Computed values

At the r²SCAN+rVV10 level, K$_{2}$Na$_{4}$(O$_{2}$)$_{3}$ [Pbca] shows a computed least direct gap of 3.34 eV. According to HSE06, Mg$_{12}$C$_{15}$H$_{16}$I$_{8}$Br$_{16}$ [P1] has a computed least direct gap of 3.27 eV and a computed band gap with spin-orbit coupling of 3.27 eV. According to HSE06, bixbyite Al2O3 [Ia-3] has a computed least direct gap of 7.35 eV. As measured, Al2O3 (α (sapphire), R-3c) has a band gap of 8.8 eV. At the HSE06 level, La$_{2}$NSeF [P2$_{1}$/m] shows a computed least direct gap of 3.11 eV and a computed band gap with spin-orbit coupling of 2.84 eV. According to r²SCAN+U, Sr$_{4}$Fe$_{4}$O$_{11}$ [Cmmm] has a computed least direct gap of 1.01 eV. At the HSE06 level, Sn(PO$_{4}$)F [C2/c] shows a computed least direct gap of 5.05 eV and a computed band gap with spin-orbit coupling of 5.05 eV. According to HSE06+D3, LaAlN$_{2}$ [I-42d] has a computed least direct gap of 3.34 eV, a computed band gap with spin-orbit coupling of 3.19 eV, a density of 5.98 g/cm³ and an energy above competing phases of 175 meV/atom. At the HSE06 level, RHO-type zeolite silicon dioxide [Im-3m] shows a computed least direct gap of 7.58 eV. In the lab, SiO2 (P42/mnm) shows an optical gap of 8.75 eV (single crystal, 290 K, optical absorption threshold). According to r²SCAN+D4, yttrium(III) sulfide [R-3m] has a computed least direct gap of 3.12 eV. In the lab, Y2S3 (monoclinic, P21/m) shows a band gap of 2.58 eV. At the HSE06 level, MgZn$_{2}$O$_{3}$ [Cmc2$_{1}$] shows a computed least direct gap of 3.43 eV. In the lab, MgZn2O3 (alloy, P63mc) shows a band gap of 3.99 eV (film, optical transmission). According to HSE06, TeO2 [P3221] has a computed least direct gap of 4.10 eV. In the lab, TeO2 (alpha-TeO2 (paratellurite), P41212) shows a smallest direct gap of 3.79 eV (powder, diffuse reflectance spectroscopy). According to HSE06, SrCaAlTaO$_{6}$ [R3] has a computed least direct gap of 5.59 eV and a computed band gap with spin-orbit coupling of 5.47 eV.